Calculated properties

According to LDA+U, TlAgNiF4 (I4mm) (keeping the TlNaNiF4 lattice) has a net spin moment of 0.29 μB/atom. According to PET-OMat-S (machine-learned potential), PbSi5C6 (P3m1) (remark: without LO-TO splitting) has a highest optical phonon frequency at Γ of 918 cm-1. At the LDA level, chalcopyrite MgSiP2 (I-42d) shows a hole effective mass (harmonic mean over directions) of 0.329 m₀. At the PET-OMat-S (machine-learned potential) level, CoPd (P-6m2) shows an E_f of 0.10 eV/atom. According to HSE06@PBE, CsKSnCl6 (F-43m) (-0.8% uniaxial deformation along [001]) has a calculated direct gap Eg,dir of 3.834 eV. At the AM05 level, Ga3AlPAs3 (Cm) shows a calculated direct gap Eg,dir of 0.949 eV. According to PET-OMAD-S (machine-learned potential), berthierite (FeSb2S4) (Pnma) (-1.2% biaxial strain in the (001) plane) has a strain energy of 2.084 meV/atom and a ⟨σ∥⟩ (tension positive) of -1.474 GPa. At the PET-MAD-S 1.6 (machine-learned potential) level, Hg5Se2Te3 (R-3m) shows an E_f of -0.07 eV/atom. According to Tersoff (force field), Si3C (R3m) (-1% uniaxial strain along [0001]) has a cell volume per atom of 14.4 Å3/atom. At the PBEsol level, Pb2SnTiO6 (Amm2) shows a calculated VBM–CBM gap of 2.20 eV. According to PET-MAD-S 1.6 (machine-learned potential), zinc metastannate (R-3) (keeping the ZnGeO3 lattice) has an isotropic shear modulus μ (Hill approximation) of 74.97 GPa, an E_VRH of 208.5 GPa, an elastic stiffness c11 of 470.4 GPa, an elastic stiffness c12 of 323.0 GPa, an elastic stiffness c13 of 255.3 GPa and an elastic stiffness c33 of 341.6 GPa. At the r2SCAN+rVV10 level, CdB4Sn (Pmmm) shows an electronic density of states near the Fermi level (within about 0.2 eV) of 0.256 states/eV per atom. According to PBE, MgZn5O6 (Cm) (+2.4% uniaxial deformation along [001]) has a lattice parameter along the a axis of 11.91 Å, a lattice constant b of 3.269 Å, a unit cell dimension c of 7.948 Å, a density ρ of 4.972 g/cc, a ⟨dNN⟩ of 2.001 Å and a distance from oxygen to the closest atom in its first coordination shell of 1.985 Å. At the r²SCAN level, YScIn2N4 (Pm) shows a calculated VBM–CBM gap of 1.61 eV. According to LDA, discandium carbide (P-3m1) has an electronic density of states near the Fermi level (within about 0.2 eV) of 0.918 states/eV per atom and a mean Fermi velocity ⟨vF⟩ of 2.081 10⁵ m/s. At the PET-MAD-S 1.6 (machine-learned potential) level, GaSc5N6 (Amm2) shows a cell volume per atom of 13.0 Å3/atom. According to WC, BaCa2PbSe (P4/mmm) has an electronic density of states near the Fermi level (within about 0.2 eV) of 0.187 states/eV per atom, an isotropic shear modulus μ (Hill approximation) of 18.45 GPa, an E_VRH of 46.72 GPa, an elastic stiffness c11 of 81.19 GPa, an elastic stiffness c12 of 13.91 GPa and an elastic stiffness c13 of 5.94 GPa. At the PBE level, Sr3CdF8 (Pm-3m) (keeping the Ca3CdF8 lattice) (remark: without LO-TO splitting) shows a highest optical phonon frequency at Γ of 415 cm-1. At the Stillinger-Weber (force field) level, CdZnSe2 (P3m1) (-0.5% isotropic strain within the (0001) plane) shows a strain energy of 0.509 meV/atom and a ⟨σ∥⟩ (tension positive) of -0.657 GPa. At the MACE-MPA-0 (machine-learned potential) level, Na2BeSiO4 (Pc) shows a wavenumber of the lowest-lying optical phonon at the Brillouin zone centre (negative if imaginary) of 121.1 cm-1. At the PBEsol level, B2 TiRh (remark: doubtful: the cell is unstable against strain in DFT) shows an elastic stiffness c11 of 160.5 GPa, an elastic stiffness c12 of 230.7 GPa and an elastic stiffness c44 of 66.54 GPa. At the MACE-MPA-0 (machine-learned potential) level, CoPtSi2 (P21) shows an incompressibility of 207 GPa. According to HSE06@PBE, Ba2AlTaO6 (P4/mmm) has a calculated direct gap Eg,dir of 3.175 eV. At the PBEsol level, HgAs2O6 (P-31m) (+1.5% isotropic strain within the (0001) plane) (remark: without LO-TO splitting) shows a highest optical phonon frequency at Γ of 694 cm-1. At the LDA level, MnCuInAl (P4mm) shows a net spin moment of 0.61 μB/atom. At the PBE0 level, cubic strontium titanium oxide (Pm-3m) (+1.6% isotropic strain within the (110) plane) shows a calculated VBM–CBM gap of 3.95 eV. In experiments on unstrained SrTiO3 (Pm-3m), the band gap is 3.2 eV (powder, photoelectrochemical photocurrent spectrum). According to PBE, B1 zirconium monocarbide has an electronic density of states near the Fermi level (within about 0.2 eV) of 0.154 states/eV per atom, a mean Fermi velocity ⟨vF⟩ of 5.605 10⁵ m/s, an isotropic shear modulus μ (Hill approximation) of 163.5 GPa, an E_VRH of 394.1 GPa, an elastic stiffness c11 of 462.3 GPa and an elastic stiffness c12 of 103.3 GPa. Measurements on ZrC (Fm-3m) find a shear modulus of 170 GPa (cubic, polycrystal, 293 K), a Young's modulus of 400 GPa (298 K), a C11 of 472 GPa (rock salt, single crystal) and a C12 of 98.7 GPa (single crystal, 298 K, carbon-deficient, ZrC0.89 to ZrC0.94). At the AM05 level, CoCu (P63/mmc) ((0001)-plane biaxial strain: +1.5%, cell clamped out of plane) shows an electronic density of states near the Fermi level (within about 0.2 eV) of 1.041 states/eV per atom, a mean Fermi velocity ⟨vF⟩ of 3.048 10⁵ m/s, a spin polarization P close to the Fermi level of -66.94 % and a largest on-site spin moment of 1.546 μ_B. At the rev-vdW-DF2 level, K3BaSe2I (P4/mmm) (remark: doubtful) shows a hole effective mass (harmonic mean over directions) of 0.495 m₀. According to BLYP, NaNbO2S (P4/mmm) (pressurized to 15 GPa) (remark: doubtful) has a hole effective mass (harmonic mean over directions) of 0.203 m₀. At the Tersoff (force field) level, Ge5Si3 (P3m1) (+0.5% uniaxial deformation along [11-20]) shows a cell volume per atom of 21.7 Å3/atom. At the PET-OMAD-S (machine-learned potential) level, Be (Fm-3m) shows an isotropic shear modulus μ (Hill approximation) of 112.5 GPa, an E_VRH of 263.6 GPa, a structural energy difference ΔE relative to the hcp phase of 50.24 meV/atom, a Poisson's ratio from the Hill-averaged bulk and shear moduli of 0.172, an aggregate compressional wave velocity VP of 12.26 km/s and a transverse wave speed cT in a polycrystalline solid of 7.717 km/s. Experimentally, Be (P63/mmc) has a shear modulus of 147 GPa, a Poisson's ratio of 0.08 (I-70A commercial grade), a longitudinal speed of sound of 12890 m/s (293 K) and a transverse speed of sound of 8880 m/s (293 K). Experimentally, Be (hcp, P63/mmc) has a Young's modulus of 290 GPa.